Calculated properties

r2SCAN run on PbFe2HfO6 [R32] finished: volume = 11.7 Å³/atom
rigid-ion Morse (force field) run on Ba2TiSnO6 [P4/mmm], pressurized to 9 GPa finished: volume = 12.8 Å³/atom
SevenNet-0 (machine-learned potential) run on Zn4Te3Se [Pm-3m] finished: volume = 22.8 Å³/atom
PET-OMAD-S (machine-learned potential) run on RhCu3 [Cmmm], +0.75% biaxial strain in the (001) plane finished: volume = 12.1 Å³/atom
PBE run on R-phase BiFeO3, biaxially strained by +2% in the (0001) plane finished: volume = 13.1 Å³/atom [expt.: unstrained BiFeO3 (R3c): volume 12.36 Å³/atom (296 K, diffraction)]
CHGNet 0.3.0 (machine-learned potential) run on alpha-Pt2Si, uniaxial strain ε = +3.6% along [100] finished: volume = 15.9 Å³/atom [expt.: unstrained Pt2Si (I4/mmm): volume 15.49 Å³/atom (diffraction)]
PET-OMAD-S (machine-learned potential) run on In2GaNAs2 [P3m1] finished: volume = 22.3 Å³/atom
PBEsol run on ordered AlP0.5As0.5 [Cm], pressurized to 6 GPa finished: volume = 20.3 Å³/atom
LDA run on AlBN2 [Pmma] finished: volume = 11.2 Å³/atom
PBEsol run on Ti2W2CN [I-4m2] finished: volume = 12.3 Å³/atom
MACE-MPA-0 (machine-learned potential) run on HfTa3N4 [P4/mmm] finished: volume = 11.2 Å³/atom
LDA run on Na3PS4 [P-421c], pressurized to 3 GPa finished: volume = 18.2 Å³/atom [expt.: Na3PS4 (P-421c) at ambient pressure: volume 21.44 Å³/atom (300 K, diffraction)]
PBEsol run on Zr4Al3C6 [P63/mmc], uniaxial strain ε = +2% along [11-20] finished: volume = 12.3 Å³/atom
PET-OMat-S (machine-learned potential) run on NaNbO2S [P4/mmm] finished: volume = 15.9 Å³/atom
GFN1-xTB (tight binding) run on ordered Si0.5Ge0.5 [Pmma], biaxially strained by +2.4% in the (100) plane finished: volume = 23.9 Å³/atom
AM05 run on ordered Ga0.5Al0.5P [P-4m2] finished: volume = 20.6 Å³/atom